* β-thallium: GGA-PBE volume per atom 31.4 A^3/atom; vs observed: volume = 29.25 Å³/atom (diffraction)